DFT results

r2SCAN+SOC gives Ru3V5 [P4/mmm] ((001) plane strained biaxially by +0.75%) a theoretical band gap of 0.00 eV. SCAN gives cubic CaVO3 [Pm-3m] (remark: doubtful: it includes the strain energy of another functional's geometry) an energy of formation of -3.06 eV per atom. r2SCAN predicts that AuBr6Cu [P-3] has a theoretical band gap of 0.00 eV. LDA gives BiCuSn [I4mm] an energy of formation of 0.20 eV per atom. RPA@r2SCAN predicts that BiAlBr6 [R-3] has an energy of formation of -1.08 eV per atom. r2SCAN gives K2SnHfSe4 [Imma] a density of 5.140 g/cm³, a mean distance to the nearest neighbour of 2.869 Å, a lattice constant a of 8.205 Å, a lattice constant b of 8.963 Å and a lattice constant c of 12.15 Å. SevenNet-l3i5 (machine-learned potential) gives CsF6Os [R-3m] (uniaxially strained by +1% along [1-100]) a volume of 19.3 Å³ per atom. HSE06 predicts that Pd6TaZn [P4/mmm] (under 12 GPa pressure) has a volume of 14.1 Å³ per atom. PBEsol predicts that CuGaSiTe4 [I-4] (remark: doubtful) has a mean electronic relative permittivity of 12.54 and a long-wavelength refractive index (mean over directions) of 3.541. mBEEF predicts that Ru2PtAl3 [P4/mmm] has an energy of formation of -1.02 eV per atom. PET-OMat-S+D3(BJ) (machine-learned potential) gives Bi4Se3Te3 [R3m] (uniaxially strained by +2.4% along [11-20]) a volume of 31.0 Å³ per atom. PET-MAD-S 1.6 (machine-learned potential) gives Mg3BN3 [P4/mmm] (+1.5% biaxial strain in the (100) plane) an energy relative to the unstrained cell of 4.700 meV/atom and a mean in-plane stress, positive in tension of 4.589 GPa. PBEsol predicts that BeGe2N4Zn [Aem2] (remark: doubtful: it relaxed to a cell whose proportions differ from the given one's by over 8%) has an energy relative to the I-4 order of 50.36 meV/atom. rev-vdW-DF2 predicts that NbSe6Sn2 [C2/m] (under 2 GPa pressure) has a volume of 24.0 Å³ per atom. PBEsol predicts that Cd2PbSeTe2 [P3m1] has an energy of formation of -0.31 eV per atom. PBEsol predicts that YIr2Si2 [P4/nmm] has a volume of 16.4 Å³ per atom. In the lab, it shows a volume of 16.12 Å³/atom (293 K, diffraction). PET-MAD-S 1.6 (machine-learned potential) gives CdPb2SSe2 [I4mm] a volume of 26.6 Å³ per atom. PET-OMat-S (machine-learned potential) gives FeNi4Y [F-43m] an energy of formation of -0.18 eV per atom. PBEsol gives LaAgSeSO8 [P3m1] (+2.4% biaxial strain in the (0001) plane) a volume of 15.9 Å³ per atom. HSE06 predicts that CuLa2Pd2 [C2/m] (in the unit cell of La2Au2Cu) has a density of states within about 0.2 eV of the Fermi level of 0.552 states/eV per atom. SOGGA predicts that ZnGa2Po4 [Fmm2] has a theoretical band gap of 0.00 eV. LDA predicts that GaSCl [Amm2] (+1.5% biaxial strain in the (001) plane, other dimensions held) has a hole mass (harmonic mean over directions) of 2.339 m_e. HSE06 gives AsBZr2 [Cmcm] a volume of 16.7 Å³ per atom. SOGGA11 gives As3In5P2 [I-4m2] ((110) plane strained biaxially by +1.6%) a theoretical band gap of 0.00 eV. Measurements on As3In5P2 (alloy, F-43m) find a band gap of 0.79 eV (film, 77 K, photoluminescence). HSE06 gives Al2GaGeIrSc3Sn [Ima2] a density of states within about 0.4 eV of the Fermi level of 0.240 states/eV per atom. r2SCAN predicts that Co2Hf3Ni2Si5 [Pmm2] (under 8 GPa pressure) has a lattice constant a of 3.903 Å, a lattice constant b of 7.923 Å, a lattice constant c of 5.633 Å, a density of 8.686 g/cm³, a mean distance to the nearest neighbour of 2.343 Å and a shortest distance from Si to its first shell of neighbours of 2.263 Å. PBEsol gives Cd2In3TiZn [C2/m] (remark: without LO-TO splitting) a top optical phonon of 223 cm⁻¹. HISS predicts that SSiU [P4/nmm] ((001) plane strained biaxially by +2.4%, remaining dimensions unchanged) has a theoretical band gap of 0.00 eV. PET-OMat-S (machine-learned potential) gives Cu3NaS2 [R-3m] a volume of 16.8 Å³ per atom. rev-vdW-DF2 gives SnGeO3 [P-31m] a mean electron mass of 0.47 electron masses. optB88-vdW gives Mo6Ru7 [R-3m] (on the lattice of Mo6Co7) a density of states within about 0.4 eV of the Fermi level of 0.927 states/eV per atom. r2SCAN+D3(BJ) predicts that NbRe2S3Se3 [P3m1] has a density of states within about 0.2 eV of the Fermi level of 0.779 states/eV per atom.